Simulation summary

| crystal | space group | system | measured | theory | remark | volume [Å³/atom] |
|---|---|---|---|---|---|---|
| sodium lanthanum titanate (NaLaTi2O6) | Amm2 | - | - | GGA-PBE | doubtful: the cell isn't fully relaxed | 12.0 |
| SnSi5C6 | Cm | ε_biax = -1% in the (001) plane | - | GFN1-xTB (tight binding) | - | 11.3 |
| B1 indium mononitride | - | - | InN (P63mc): volume = 15.39 Å³/atom (diffraction) | r2SCAN meta-GGA | - | 12.7 |
| Ag2Mn2AsSb | P4mm | - | - | GGA-PBEsol | - | 17.5 |
| GaAlNP | P3m1 | -2% biaxial strain in the (0001) plane | - | PET-OMat-S+D3(BJ) (machine-learned potential) | - | 14.5 |
| ordered Si0.5Ge0.5 | I-4m2 | - | - | PW91 | - | 17.4 |
| LiWRu2 | Fm-3m | - | - | r2SCAN meta-GGA | - | 13.6 |
| TiTaSi2 | Pmm2 | - | - | PET-OMAD-S (machine-learned potential) | doubtful: it relaxed to a cell whose proportions differ from the given one's by over 8% | 15.1 |
| lead(II) zirconate (PbZrO3) | Pnma | - | PbZrO3 (Pbam): volume = 14.25 Å³/atom (300 K, diffraction) | SevenNet-0 (machine-learned potential) | - | 14.6 |
| Bi4AsO4Br | C2/m | external pressure of 2 GPa | - | GGA-PBE | - | 19.3 |
| rock-salt calcium monosulfide | Fm-3m | - | volume = 23.03 Å³/atom (diffraction) | GGA-PBEsol | - | 22.4 |
| germanium(IV) oxide (GeO2) | I41/amd | - | GeO2 (P42/mnm): volume = 9.23 Å³/atom (diffraction) | SevenNet-l3i5+D3(BJ) (machine-learned potential) | - | 10.7 |
| YPtBi | F-43m | +1.6% uniaxial strain along [001] | - | DFT-LDA | - | 24.3 |
| K3SbTe4 | I-43m | - | - | SCAN | - | 38.7 |
| lithium metaniobate (LiNbO3) | Pnma | - | LiNbO3 (R3c): volume = 10.62 Å³/atom (diffraction) | SevenNet-l3i5 (machine-learned potential) | - | 10.9 |
| NbVO4 | Cmmm | ε_biax = +0.75% in the (001) plane | - | GGA-PBEsol | not the ground state | 10.8 |